{"compound": "2H-silicon carbide", "space_group": "P6_3mc", "system": "ε_[1-100] = +1.2%, uniaxial", "method": "PET-MAD-S 1.6 (machine-learned potential)", "mean atomic volume [Å3/atom]": 10.5, "measured": "unstrained SiC (P63mc): volume 10.34 Å³/atom (diffraction)"}
{"compound": "Mg4HgTe5", "space_group": "Imm2", "method": "DFT-LDA", "remark": "doubtful: the cell isn't fully relaxed", "heat of formation [eV per atom]": -0.68}
{"compound": "InAl3O6", "space_group": "Cm", "method": "PBE+D3(BJ)", "mh* (harmonic average over directions) [m0]": 2.551}
{"compound": "monoclinic PtPdMn2", "space_group": "C2/m", "method": "DFT (PBEsol)", "remark": "not the ground state", "magnetic moment [μB per atom]": 2.05}
{"compound": "GeSb2STe3", "system": "isolated sheet", "method": "r2SCAN meta-GGA", "remark": "doubtful", "IP [eV]": 5.07}
{"compound": "orthorhombic NiCr3C4", "space_group": "Pmmm", "method": "DFT (PBEsol)", "mean density of states in a window of roughly ±0.2 eV centred on EF [states/eV per atom]": 0.626, "spin polarization P close to the Fermi level [%]": 3.92, "maximum site-projected spin moment [μ_B]": 1.425}
{"compound": "orthorhombic YIn3N4", "space_group": "Pmmm", "method": "DFT (PBEsol)", "remark": "doubtful", "mean density of states in a window of roughly ±0.2 eV centred on EF [states/eV per atom]": 0.013}
{"compound": "cubic SnGe", "space_group": "F-43m", "method": "DFT (PBEsol)", "Hill shear modulus [GPa]": 27.03, "isotropic Young's modulus in the Voigt–Reuss–Hill (VRH) scheme [GPa]": 68.00, "elastic modulus C11 [GPa]": 72.66, "elastic modulus C12 [GPa]": 33.85, "elastic modulus C44 [GPa]": 33.76}
{"compound": "monoclinic Sr3Ti4Cr2O15", "space_group": "C2", "method": "PBE+U", "heat of formation [eV per atom]": -3.15}
{"compound": "rock-salt zirconium nitride", "space_group": "Fm-3m", "method": "PW91", "remark": "doubtful", "mean magnitude of the group velocity on the Fermi surface [10⁵ m/s]": 9.951}
{"compound": "gamma-Ge3N4", "space_group": "Fd-3m", "method": "DFT (PBE)", "calculated Eg^dir [eV]": 1.877}
{"compound": "tetragonal MgSnO2", "space_group": "P4/nmm", "method": "r2SCAN+rVV10", "mh* (harmonic average over directions) [m0]": 0.886}
{"compound": "tetragonal HfCr2N3", "space_group": "I4/mmm", "system": "lattice fixed to that of HfTi2N3", "method": "r2SCAN meta-GGA", "mean density of states in a window of roughly ±0.2 eV centred on EF [states/eV per atom]": 0.231, "spin polarization P close to the Fermi level [%]": 16.63, "maximum site-projected spin moment [μ_B]": 2.879}
{"compound": "cubic lead titanate", "space_group": "Pm-3m", "method": "HSE06 hybrid DFT", "calculated bandgap [eV]": 2.67}
{"compound": "Ta3CS2", "space_group": "Amm2", "method": "r2SCAN+rVV10", "mean density of states in a window of roughly ±0.4 eV centred on EF [states/eV per atom]": 0.448}
{"compound": "GaSc3N4", "space_group": "P-43m", "method": "DFT (PBE)", "mh* (harmonic average over directions) [m0]": 2.398}